We ran PBEsol on trimanganese silicide (Mn₃Si) (space group Pm-3n) (remark: without LO-TO splitting) and found that its top zone-centre optical mode is 404 cm^-1. When HfPdCuIn (space group F-43m) is calculated with SevenNet-0 (machine-learned potential) (remark: without LO-TO splitting), the top zone-centre optical mode is 150 cm^-1. We ran PET-MAD-S 1.6 (machine-learned potential) on MgHfNbAg (space group P4mm) (remark: without LO-TO splitting) and found that its top zone-centre optical mode is 236 cm^-1. When V₄Mo₃ (space group R-3m) is calculated with MACE-MPA-0 (machine-learned potential) (remark: without LO-TO splitting), the top zone-centre optical mode is 267 cm^-1. When LuBiO₂ (space group R-3m) is calculated with SevenNet-l3i5 (machine-learned potential) (remark: without LO-TO splitting), the top zone-centre optical mode is 573 cm^-1. When TiNbGaC (space group Pm) is calculated with PET-MAD-S 1.6 (machine-learned potential) (remark: without LO-TO splitting), the top zone-centre optical mode is 679 cm^-1. When Cs₆RbKHg₄P₄ (space group Cm) is calculated with PET-OMAD-S (machine-learned potential) (remark: doubtful: it relaxed to a cell whose proportions differ from the given one's by over 8%; without LO-TO splitting), the top zone-centre optical mode is 348 cm^-1. When LaGaB₂O₆ (space group R-3) is calculated with SevenNet-0 (machine-learned potential) (remark: without LO-TO splitting), the top zone-centre optical mode is 1200 cm^-1. When perfluoropentacene (C₂₂F₁₄) (space group C2/m) (at a pressure of 2 GPa) is calculated with HSE06+D3 (remark: without LO-TO splitting), the top zone-centre optical mode is 2366 cm^-1. We ran PBEsol on Fe₂Ir₄GaAl (space group P4/mmm) (remark: without LO-TO splitting) and found that its top zone-centre optical mode is 344 cm^-1. We ran PBEsol on AlTi₄W₅ (space group P4/mmm) (remark: without LO-TO splitting) and found that its top zone-centre optical mode is 352 cm^-1. When K₄Na₂AsBi (space group P-6m2) is calculated with PET-MAD-S 1.6 (machine-learned potential) (remark: without LO-TO splitting), the top zone-centre optical mode is 168 cm^-1. We ran r²SCAN+D3(BJ) on LuBiO₄ (space group P2₁/c) (remark: without LO-TO splitting) and found that its top zone-centre optical mode is 679 cm^-1. We ran HSE06+D3(BJ) on C₁₂H₁₄Ru (space group P2₁2₁2₁) (at a pressure of 3 GPa) (remark: without LO-TO splitting) and found that its top zone-centre optical mode is 3262 cm^-1. We ran HSEsol on Mo₄IrRhNi₂ (space group P4/mmm) (remark: without LO-TO splitting) and found that its top zone-centre optical mode is 253 cm^-1. When RuAgP (space group F-43m) is calculated with PET-OMat-S (machine-learned potential) (remark: without LO-TO splitting), the top zone-centre optical mode is 276 cm^-1. When Cd2NF (space group I41/amd) is calculated with SevenNet-l3i5 (machine-learned potential) (remark: without LO-TO splitting), the top zone-centre optical mode is 402 cm^-1. We ran PET-MAD-S 1.6 (machine-learned potential) on Lu2C3N6 (space group C2/m) (remark: without LO-TO splitting) and found that its top zone-centre optical mode is 2055 cm^-1. In the lab, Lu2C3N6 (R-3c) shows a highest zone-centre phonon of 2080 cm⁻¹ (infrared). We ran PBEsol on LaAsO3 (space group R3m) (remark: without LO-TO splitting) and found that its top zone-centre optical mode is 724 cm^-1. We ran PET-OMAD-S (machine-learned potential) on ordered Ga₀.₆₂₅Al₀.₃₇₅Bi (space group Amm2) (remark: without LO-TO splitting) and found that its top zone-centre optical mode is 284 cm^-1. When RuAsSe (space group P2₁) is calculated with PET-OMAD-S (machine-learned potential) (remark: without LO-TO splitting), the top zone-centre optical mode is 309 cm^-1. We ran PET-OMat-S (machine-learned potential) on Mn₂Mo₃Pt₂Ni₃ (space group P4/mmm) (remark: without LO-TO splitting) and found that its top zone-centre optical mode is 242 cm^-1. We ran PET-MAD-S 1.6 (machine-learned potential) on Mg2HgSe2Te (space group Cmc21) (remark: without LO-TO splitting) and found that its top zone-centre optical mode is 289 cm^-1. When Cs2AgBiCl6 double perovskite (space group Fm-3m) is calculated with PBEsol (remark: without LO-TO splitting), the top zone-centre optical mode is 273 cm^-1. Experiment gives it a highest zone-centre phonon of 280 cm⁻¹ (single crystal, Raman spectroscopy at 532 nm). When Ir₇Pb (space group Fm-3m) is calculated with PET-OMAD-S (machine-learned potential) (remark: without LO-TO splitting), the top zone-centre optical mode is 213 cm^-1. We ran PET-OMAD-S (machine-learned potential) on KNaAl2Ge2 (space group P4mm) (at 4 GPa) (remark: without LO-TO splitting) and found that its top zone-centre optical mode is 341 cm^-1. We ran Stillinger-Weber (force field) on Zn3STe2 (space group Imm2) (remark: without LO-TO splitting) and found that its top zone-centre optical mode is 420 cm^-1. When In₆N₅As (space group P31m) is calculated with PBEsol (remark: without LO-TO splitting), the top zone-centre optical mode is 554 cm^-1. When ZnAuAlTe₄ (space group I-4) is calculated with PET-OMAD-S (machine-learned potential) (remark: without LO-TO splitting), the top zone-centre optical mode is 310 cm^-1. When Ta₂AgCo₃Ni₂ (space group Cmmm) is calculated with HSE06 (remark: without LO-TO splitting), the top zone-centre optical mode is 277 cm^-1. When Au₂Bi₃ (space group P6₃/mmc) is calculated with r²SCAN (remark: without LO-TO splitting), the top zone-centre optical mode is 114 cm^-1. When SrMgAg₄Sn₂ (space group R-3m) is calculated with SevenNet-l3i5 (machine-learned potential) (remark: without LO-TO splitting), the top zone-centre optical mode is 237 cm^-1.